In2GaP2As (Imm2, no. 44), (001)-plane biaxial strain: +1.5% | PBE | energy relative to the unstrained cell: 3.031 meV/atom | mean in-plane stress, positive in tension: 1.280 GPa
wurtzite aluminium phosphide | PBE | calculated smallest direct gap: 2.347 eV; vs measured: AlP (zincblende, F-43m): smallest direct gap 3.63 eV (4 K, optical)
Al4PAs3 (P-4m2, no. 115) | HSE06 | calculated band gap: 2.16 eV
Ge2SiN4 (Pm), +2% uniaxial strain along [010] | PBE+D3(BJ) | mean electron effective mass: 0.34 m_e
barium nitridoborate (Ba3B2N4) (P212121, no. 19) | PET-MAD-S 1.6+D3(BJ) (machine-learned potential) | volume: 19.1 Å³/atom; vs measured: volume 19.25 Å³/atom (diffraction)
SnNiPF (P4/mmm, no. 123), 8 GPa | PBEsol | density of states within about 0.2 eV of the Fermi level: 0.909 states/eV per atom | mean Fermi velocity: 2.563 10⁵ m/s | spin polarisation near the Fermi level: -76.79 % | largest spin moment on one atom: 0.625 μB
Ge3SiO8 (C2/m, no. 12), uniaxial strain ∥ [001]: -1% | HSE06@PBE | calculated smallest direct gap: 4.328 eV
CsCeO2 (P4/mmm, no. 123), +2% uniaxial deformation along [001], cell otherwise fixed | PBE | net magnetic moment: 0.21 μB/atom
CoBC (P-6m2) | LDA | net magnetic moment: 0.49 μB/atom
Y3LuO6 (R3, no. 146) | PBE | mean electron effective mass: 0.47 m_e
Mg2GeSiO6 (Cc) | SevenNet-0 (machine-learned potential) | shear modulus (Hill average): 61.30 GPa | Young's modulus (Hill average): 150.1 GPa
zirconium orthogermanate (ZrGeO4) (P-4m2, no. 115) | PBEsol (remark: doubtful) | hole mass (harmonic mean over directions): 1.568 m_e